Computed values

GGA-PBE predicts that neutral H at an interstitial site in BST50 in No. 107 (calculated in a cell of 30 atoms) has a calculated widest gap near the Fermi level of 1.960 eV and a calculated gap between filled and empty levels of 0.000 eV. Experiment gives Ba0.5Sr0.5TiO3 (alloy, Pm-3m) an optical gap of 3.2 eV (film, spin-coated at 8000 rpm on Si(100), annealed 850 C, reflectance Tauc plot).
r²SCAN gives CsLuS2 in R-3m a volume of 27.9 Å³ per atom.
PBE+D3(BJ) gives In<sub>4</sub>Te<sub>2</sub>SeS in No. 156 (ε<sub>biaxial</sub> = -1%, strain plane (0001) in the ordered-cell basis) a calculated widest gap near the Fermi level of 0.251 eV and a calculated gap between filled and empty levels of 0.251 eV.
MACE-MPA-0 (machine-learned potential) gives ε-iron monosilicide in No. 198 a volume of 10.7 Å³ per atom.
WC gives MoFe<sub>2</sub>B<sub>4</sub>(001) in No. 71 (film thickness 18.8 Å) a work function of 4.30 eV.
HSE predicts that In<sub>3</sub>GaTe<sub>2</sub>Se<sub>2</sub>(100) in No. 5 (film thickness 8.2 Å) has a calculated smallest direct gap of 1.482 eV.
rev-vdW-DF2 predicts that a freestanding sheet of triarsenic acid in No. 2 (number of layers: 1) has an ionization potential of 7.95 eV.
LDA predicts that the neutral Mg vacancy in MgAlB<sub>4</sub> in No. 71 (calculated in a cell of 24 atoms) has a density of states within about 0.4 eV of the Fermi level of 0.201 states/eV per atom.
PW91 predicts that a freestanding sheet of PbSiCTe has a calculated widest gap near the Fermi level of 0.588 eV and a calculated gap between filled and empty levels of 0.588 eV.
PET-OMat-S (machine-learned potential) predicts that MgIn<sub>2</sub>(010) in No. 12 (film thickness 8.7 Å) has a surface energy of 0.47 J/m².
GGA-PBEsol predicts that a neutral Li interstitial in LiPtF6 in R-3 (32-atom cell) has a density of states within about 0.4 eV of the Fermi level of 0.479 states/eV per atom.
LDA gives β-CeIr<sub>2</sub>Si<sub>2</sub> a density of states within about 0.4 eV of the Fermi level of 1.154 states/eV per atom, a spin polarisation near the Fermi level of 10.65 % and a largest spin moment on one atom of 0.154 μB.
LDA predicts that Cd<sub>4</sub>STe<sub>2</sub>Se in No. 25 has a hole mass (harmonic mean over directions) of 0.119 m_e, a shear modulus (Hill average) of 15.57 GPa, a Young's modulus (Hill average) of 42.55 GPa, a highest zone-centre vibration of the computed cell of 266.1 cm⁻¹, an energy of mixing from Cd4SSe3 and Cd4STe3 in the Pmm2 structure of 11.50 meV/atom and a Poisson's ratio (Hill average) of 0.367.
GGA-PBE predicts that Ta3NbC4 in Cmmm has a lattice constant a of 6.337 Å, a lattice constant b of 8.959 Å and a lattice constant c of 3.167 Å.
r²SCAN predicts that NaLi<sub>2</sub>Sc<sub>3</sub>N<sub>3</sub>Cl<sub>3</sub>(010) in No. 8 (film thickness 10.0 Å) has a calculated smallest direct gap of 2.807 eV.
PBE+D3(BJ) predicts that HfTi<sub>4</sub>Se<sub>10</sub> in No. 164 has a density of states within about 0.4 eV of the Fermi level of 0.297 states/eV per atom.
MACE-MPA-0+D3(BJ) (machine-learned potential) gives Zn substituting for Sc in a sheet of ScSbTe3 (1 in 4) a substitution energy of 2.45 eV.
r²SCAN predicts that shandite Ni<sub>3</sub>Pb<sub>2</sub>S<sub>2</sub> has a calculated gap between filled and empty levels of 0.000 eV.
r²SCAN gives the (0001) facet of sapphire (alumina) (film thickness 4.4 Å) (remark: doubtful: it includes the strain energy of another functional's geometry) a surface energy of 1.93 J/m². In the lab, Al2O3 (R-3c) shows a mean surface energy of 1 J/m² (from equilibrium with liquid nickel, sessile drop).
HSE gives the (010) surface of α-SnS in Pnma (6.0 Å film) a calculated band gap of 1.32 eV. Measurements on bulk SnS (herzenbergite, Pnma) find a band gap of 1.1 eV (indirect).
GGA-PBE gives Si5Ge3 in P-43m a shear modulus (Hill average) of 59.08 GPa, a Young's modulus (Hill average) of 141.4 GPa, an energy of mixing from Si and Ge in the Fd-3m structure of 22.43 meV/atom, a Poisson's ratio (Hill average) of 0.197, a Vickers hardness (empirical estimate) of 8.921 GPa and a longitudinal speed of sound in a polycrystal of 6.743 km/s.
GGA-PBE predicts that gamma-molybdenum monocarbide(11-20) in No. 187 (film thickness 7.2 Å) (remark: doubtful: it includes the strain energy of another functional's geometry) has a surface energy of 3.51 J/m².
GGA-PBE gives a neutral Ge-on-Si antisite in Mg4SiGe in R-3m (under +1.6% of biaxial strain in the (0001) plane ({111} on the underlying cubic axes), 24-atom cell) a mean outward shift of the defect site's first shell of neighbours of 0.009 Å and a largest shift of a host atom of 0.010 Å.
HSE06@PBE gives CdZnSe<sub>2</sub> in No. 156 a calculated band gap of 1.64 eV. Measurements on CdZnSe2 (alloy, F-43m) find a band gap of 2.1 eV (experimental value quoted from Adachi's 2009 compilation).
RPBE predicts that the neutral Ti vacancy in TiMo<sub>3</sub>N<sub>4</sub> in No. 187 (relative to the pure elements, supercell of 32 atoms) (remark: doubtful: it includes the strain energy of another functional's geometry) has a defect formation energy of 2.72 eV.
HSE06@PBE gives the (001) surface of TeO2 in P43212 (5.6 Å film) an electron affinity of 4.56 eV.
r²SCAN gives the neutral Ni vacancy (site 2 of 2) in NaLaNi<sub>4</sub>Si<sub>2</sub> in No. 187 (calculated in a cell of 32 atoms) a mean outward shift of the defect site's first shell of neighbours of 0.001 Å and a largest shift of a host atom of 0.144 Å.
GGA-PBEsol gives W<sub>3</sub>Mo<sub>2</sub> in No. 69 a volume of 15.5 Å³ per atom.
HSE06@PBE predicts that Al<sub>5</sub>PAs<sub>3</sub>Sb(010) in No. 8 (film thickness 8.1 Å) has an electron affinity of 3.89 eV.
LDA gives MnP-type platinum silicide(010) (film thickness 3.6 Å) a density of states within about 0.2 eV of the Fermi level of 0.642 states/eV per atom.
AM05 gives C substituting for N in Li<sub>5</sub>NCl<sub>2</sub> in No. 166 (site fraction 1/4) a net spin moment of the cell of 0.997 μB and a largest spin moment on one atom of 0.329 μB.
PBE+D3(BJ) gives a freestanding sheet of arsenic triselenide in No. 12 (number of layers: 1) an electron affinity of 4.33 eV.